DFT results

- YLuGe2O7 [C2]: LC-ωPBE theoretical smallest direct gap 11.26 eV
- Mg4CdS2Se3 [Imm2, No. 44]: PBEsol theoretical smallest direct gap 2.066 eV
- Cd3SnSTe3 [P3m1, No. 156], (11-20)-plane biaxial strain: +0.8%: r2SCAN (remark: doubtful: the gap is so narrow that the bands may be crossed or inverted) theoretical smallest direct gap 1.406 eV
- BaAl2SnO6 [R-3], on the lattice of BaAl2PbO6: r2SCAN theoretical smallest direct gap 4.276 eV
- Pb2BaTe3 [P-3m1, No. 164], (0001)-plane biaxial strain: -1%: GW (G0W0@HSE06) theoretical smallest direct gap 2.009 eV, median energy of the optical transitions 3.603 eV
- Sn3Zr2Se10 [C2/m, No. 12]: rVV10 theoretical smallest direct gap 0.428 eV
- HfAg2SO6 [Fm-3m, No. 225]: WC theoretical smallest direct gap 2.389 eV
- InNaGeS4 [I-4, No. 82]: B1WC theoretical smallest direct gap 3.636 eV
- La6O6SeS2 [P-31m]: r2SCAN50 theoretical smallest direct gap 6.486 eV
- In2YRbBr6 [R3, No. 146], (10-10) in-plane biaxial strain of +1.6%, no out-of-plane cell relaxation: PBEsol theoretical smallest direct gap 3.045 eV
- perovskite MgGeO3 [Pnma, No. 62]: GW (G0W0@r2SCAN) theoretical smallest direct gap 5.747 eV, median energy of the optical transitions 13.49 eV; vs experimental value: MgGeO3 (Pbca): optical gap 5.68 eV (polycrystal, 295 K, diffuse reflectance)
- K2Sb2TeSe3 [P1, No. 1], fixed Rb2Sb2TeSe3 cell: LDA theoretical smallest direct gap 1.433 eV
- ZnO [I4/m]: GLLB-SC theoretical smallest direct gap 2.967 eV; vs experimental value: ZnO (adamantine, P63mc): band gap 3.3 eV (300 K)
- RbKNaAs [P63mc], on the lattice of RbKNaSb: HSEsol theoretical smallest direct gap 0.366 eV, median energy of the optical transitions 2.381 eV
- rhombohedral BiFeO3 [R3c], +1.8% shear strain between [1-100] and [11-20]: HSE06 theoretical smallest direct gap 3.561 eV, largest spin moment on one atom 4.063 μB, energy relative to the unstrained cell 0.726 meV/atom, shear stress 1.006 GPa; vs experimental value: unstrained BiFeO3 (R3c): ordered moment 3.75 μB (for Fe)
- Ga4BaO7 [Pmn2_1, No. 31], (001)-plane biaxial strain: +0.5%: DD-r2SCANH theoretical smallest direct gap 6.114 eV